Computed values

Formula	Symmetry	Case	Functional	Calculated minimum vertical band gap [eV]	measured
SiGe5N8	Pm	+0.75% uniaxial strain along [001]	PBE+D3	2.488	-
2H-SnS2	-	-	r2SCANh	2.740	smallest direct gap 2.88 eV (CdI2 type, single crystal, forbidden direct transitions, optical absorption)
ScAlO3	R32	+1.5% biaxial strain in the (10-10) plane, other dimensions held	LAK	5.166	-
Y2HfGeO7	Cm	at 5 GPa	HSE06@PBE	3.789	-
PbBr4	P-43m	on the lattice of SnBr4	HSE06@PBE	1.522	-
Ba3SiSe	P3m1	-	r2SCAN	0.627	-
Hf2GeSiO8	I-4m2	-	PBE	4.458	-
thortveitite-type Y2Si2O7	-	+3% [001] uniaxial strain	PBEsol	4.899	-
GaAlN2	P3m1	+1% biaxial strain in the (0001) plane	PBEsol+D3(BJ)	2.550	-
rhombohedral WS2	-	(10-10)-plane biaxial strain: -2%	HSE06@PBE	2.543	unstrained WS2 (3R, R3m): smallest direct gap 2.06 eV (77 K, A exciton transition energy, exciton binding not added)
HfSn3Se6S2	-	two-dimensional crystal, +0.75% in-plane biaxial strain	r2SCAN	0.680	-
2H-SiGe	-	-	GW (G₀W₀@PBE)	1.055	-
PbTiO3	R3m	-	PBE0	4.147	-
ScInAlN3	P3m1	-	PBE	2.220	-
Ga3AlO6	R3	(0001)-plane biaxial strain: +0.8%	RPBE	3.584	Al0.5Ga1.5O3 (alloy, monoclinic beta, C2/m): band gap 5.15 eV (film, XPS energy loss onset)
InGaPAs	P3m1	+0.75% [0001] uniaxial strain	HSE06@PBE	0.981	-
CdSnSiGeO7	P1	-	PBE	2.241	-
BN	-	two-dimensional crystal, +0.75% in-plane biaxial strain	PBEsol	4.576	-
tetragonal BaTiO3	P4mm	+2.4% uniaxial strain along [110], other dimensions held	GW (G₀W₀@PBE)	3.549	unstrained BaTiO3 (tetragonal, P4mm): smallest direct gap 3.13 eV (single crystal, 298 K, from k^2 extrapolation, optical absorption edge)
Sn2Se3S	-	two-dimensional crystal	HSE06	1.479	-
alpha-KTe	-	-	GLLB-SC	1.603	-
t-ZrO2	-	pressurized to 2.5 GPa	GW (G₀W₀@PBE)	5.703	ZrO2 (tetragonal, P42/nmc): smallest direct gap 5.87 eV (film, nanostructure, 5 nm layers in Al2O3 nanolaminate, Al2O3 absorption subtracted, optical transmission and reflection)
GeSi2N4	P21/m	(010)-plane biaxial strain: +1%	GFN1-xTB (tight binding)	3.611	-
MgSiO3	C2/m	(100)-plane biaxial strain: -3%	PBE0@PBE	8.108	unstrained MgSiO3 (enstatite, Pbca): band gap 8.8 eV (300 K, normal-incidence specular reflectance)